Computed values

compound  space group  functional  volume [Å³ per atom]  experiment
SnP3  Pmm2  HSEsol  18.5  SnP3 (R-3m): volume = 20.65 Å³/atom (diffraction)